First-principles data

We ran DFT-PBE on Zr2RuIr2Sn2 in P-4m2, tetragonal and found that its density is 11.23 g/cm³, its energy above competing phases is 75 meV/atom, its cohesive energy is 6.38 eV/atom and its states at Fermi level is 0.34 per eV per atom. When Sr2Ni5O12 in P-1, triclinic (spin polarization neglected) is calculated with r2SCAN+rVV10, the density is 4.81 g/cm³ and the cohesive energy is 4.78 eV/atom. When NaBF4 in P6_222, hexagonal is calculated with GW (G0W0@r2SCAN), the theoretical band gap is 13.73 eV. We ran DFT-r2SCAN on Ir2CoGe in I4/mcm, tetragonal and found that its largest atomic moment is 1.71 μB, its magnetisation is 0.00 T, its size of the spin polarisation at Fermi level is 0.0 % and its lead of parallel spins over the best other order is -109 meV per magnetic atom. We ran r2SCAN+rVV10 on α-CrF4 and found that its density is 3.57 g/cm³, its energy above competing phases is 9 meV/atom and its cohesive energy is 4.18 eV/atom. In the lab, CrF4 (amorphous) shows a density of 2.89 g/cm³. We ran r2SCAN+U+rVV10 on MoCl5 in P-1, triclinic and found that its volume is 24.9 Å³ per atom. Measurements on MoCl5 (C2/m) find a volume of 25.90 Å³/atom (diffraction). When LiLuGe in P6_3/mmc, hexagonal is calculated with DFT-r2SCAN, the volume is 18.6 Å³ per atom. We ran r2SCAN+rVV10 on CoSO3·H2O in P2_1/c, monoclinic and found that its largest atomic moment is 2.56 μB, its magnetisation is 0.00 T and its lead of parallel spins over the best other order is -7 meV per magnetic atom. We ran DFT-r2SCAN on Mn3NiC in Pm-3m, cubic and found that its largest atomic moment is 2.93 μB, its magnetisation is 0.00 T, its size of the spin polarisation at Fermi level is 0.0 % and its lead of parallel spins over the best other order is -28 meV per magnetic atom. We ran DFT-r2SCAN on LaTa7N2 in P4/mmm, tetragonal and found that its energy of formation is -0.34 eV per atom. We ran r2SCAN+D4 on LuBiTe2S in Pnma, orthorhombic and found that its volume is 29.2 Å³ per atom. When MnGa2 in P4/mmm, tetragonal is calculated with DFT-PBE, the volume is 15.2 Å³ per atom. We ran PBE with ACBN0's U's on CaTiO3 in R-3c, rhombohedral and found that its mean U of the most electronegative anion's p shell by ACBN0 is 8.6 eV. When ScNi4B in P6/mmm, hexagonal is calculated with DFT-PBE, the energy of formation is -0.47 eV per atom. We ran DFT-HSE06 on Bi2Te3 in C2/m, monoclinic and found that its theoretical band gap is 0.53 eV. Experimentally, Bi2Te3 (Sb2Te3 type) has a band gap of 0.13 eV (single crystal, 290 K, indirect, nearly intrinsic crystal, optical transmission). When K4V5O14 in C2, monoclinic is calculated with r2SCAN+rVV10, the energy of formation is -2.55 eV per atom.